## Mg8VO9 (P-3m1)
r2SCAN+U results
B0: 169 GPa

## Ag2MgGeS4 (Pmn21)
r2SCAN meta-GGA results
B0: 58 GPa

## Li10Fe6V(PO4)8 (P1, #1)
r2SCAN+U results
B0: 90 GPa

## CsAl2I7 (Pnma, #62)
r2SCAN meta-GGA results
B0: 5 GPa

## Cu2MoO4 (R-3, #148)
r2SCAN+U+rVV10 results
B0: 34 GPa

## In27As24S4 (R3, #146)
r2SCAN+rVV10 results
B0: 52 GPa

## CaV2O6 (C2/m)
r2SCAN+rVV10 results
B0: 36 GPa
lab value: bulk modulus = 49.1 GPa (powder, high-pressure synchrotron X-ray diffraction)

## ordered Na0.75Li0.25FeO3 (R3, #146)
r2SCAN meta-GGA results
B0: 99 GPa

## Sc4Ti2O3N3 (P-3m1, #164)
r2SCAN meta-GGA results
B0: 221 GPa

## Ni3Pd11Sb2 (Pmmn, #59)
r2SCAN meta-GGA results
B0: 175 GPa

## CrRuO4 (I41md, #109)
r2SCAN+U results
B0: 218 GPa

## VRh2Ir (Cmcm, #63)
r2SCAN meta-GGA results
B0: 301 GPa